DFT results

compound	symmetry	theory	remark	theoretical bandgap [eV]	expt.
TiNF	Pmmn	an optimally tuned hybrid	-	1.51	-
alpha-SnSe	Pnma	r2SCAN+rVV10	-	0.21	band gap 0.9 eV (approximate)
BaN6	C2/m, #12	HSE06	-	4.60	-
barium monoferrite (BaFe2S4)	-	HSE06	-	2.36	-
BaO2Zn	P3121, #152	r2SCAN	-	2.85	-
O5PbTi2	Pmmn, #59	r2SCAN	-	2.74	-
RaCeO3	Pm-3m	r2SCAN	-	2.55	-
CdCl3Tl	Pnma, #62	HSE06	-	4.01	-
O2SSc2	P63/mmc, #194	rev-vdW-DF2	-	1.95	-
Nd2P4Zn3	P63/mmc, #194	r2SCANh	4f levels left out	0.26	-
HO7P2Tl5	P1, #1	G0W0 with spin-orbit coupling	-	4.27	-
NbRbSSe2	Cmc21, #36	HSE06	-	0.00	-
Hg3In2Se6	Cm	optB86b-vdW	-	0.00	-
O13Re2S2	Pbcm, #57	r2SCAN+rVV10	-	2.60	-
B3KNa2O6	C2/c, #15	r2SCAN	-	4.82	-
LiGe	P4/mmm	r2SCAN	-	0.00	-
BeLi4N2	R-3m, #166	r2SCAN+rVV10	-	2.46	-
Ca2PdTiO6	R3	HSE06	-	3.43	-
FeOCl-type ClNZr	-	DD-r2SCANH with spin-orbit coupling	-	3.56	ClNZr (R-3m): band gap 2.5 eV
Be3Cu2Ti	P6/mmm, #191	PBEsol	-	0.00	-
Ba2AlNbO6	P-3m1	HSE06	-	4.27	-
AlGeLiO4	P6422, #181	HSE06	-	5.86	-
TlBiTe2	I41/amd	r2SCAN+rVV10	-	0.00	-
PbSb2Te4	P-3m1, #164	HSE06	-	0.95	-
Cs3I6Sc	Fm-3m, #225	r2SCAN+rVV10	-	2.84	-
BS2	Cm	r2SCANh	-	3.19	-
InNbTi2	Fm-3m, #225	PBEsol	-	0.00	-
NiO4Zn2	Cmmm, #65	r2SCAN	-	0.49	-
F4K3Tl	Pm-3m, #221	r2SCAN	-	3.98	-
K3O12V3Y2	Ia-3d, #230	HSE06	-	5.09	-
C2HfN4	Pbcn, #60	DD-r2SCANH with spin-orbit coupling	-	4.81	-
AuRb	P42/nmc, #137	r2SCAN	-	0.00	-